Computed values

- ε-bismuth(III) oxide, under biaxial strain of +3% in the (100) plane: HLE16 mean high-frequency relative permittivity 4.408, direction-averaged n(0) 2.100 [expt.: unstrained Bi2O3 (cubic): refractive index 2.42 (at 589 nm)]
- cubic LAO: r2SCAN mean high-frequency relative permittivity 4.451, direction-averaged n(0) 2.110, extraordinary minus ordinary refractive index 0.000 [expt.: LaAlO3 (R-3c): refractive index 2 (at 1240 nm, spectroscopic ellipsometry); LaAlO3 (phase not stated): electronic permittivity 4]
- BaSr2SiO5 (Fmmm): r2SCAN mean high-frequency relative permittivity 3.368, direction-averaged n(0) 1.835
- K2RbSc3Te6 (Cm): r2SCAN mean high-frequency relative permittivity 6.953, direction-averaged n(0) 2.637
- MgCdZn2S4 (I-42m), -1.5% uniaxial strain along [110]: r²SCAN+D3(BJ) mean high-frequency relative permittivity 4.980, direction-averaged n(0) 2.232
- germanium(IV) sulfide (P41212): PBEsol mean high-frequency relative permittivity 6.702, direction-averaged n(0) 2.589, extraordinary minus ordinary refractive index -0.069 [expt.: GeS2 (amorphous): refractive index 2.2 (at 589 nm)]
- LiIn3P2Se2 (P-4m2): PBEsol (remark: doubtful) mean high-frequency relative permittivity 8.465, direction-averaged n(0) 2.909
- ordered NaBeAs0.25P0.75 (Imm2): PBEsol (remark: doubtful) mean high-frequency relative permittivity 7.734, direction-averaged n(0) 2.781
- Zn6S3Te2Se (C2): PBEsol (remark: doubtful) mean high-frequency relative permittivity 7.448, direction-averaged n(0) 2.729
- V2MoO8 (Cmm2): PBEsol (remark: doubtful) mean high-frequency relative permittivity 6.428, direction-averaged n(0) 2.535
- LaBiO2Se (I4mm): PBEsol mean high-frequency relative permittivity 8.979, direction-averaged n(0) 2.997
- BeCu2Br2Cl2 (Fmm2): PBEsol mean high-frequency relative permittivity 4.201, direction-averaged n(0) 2.050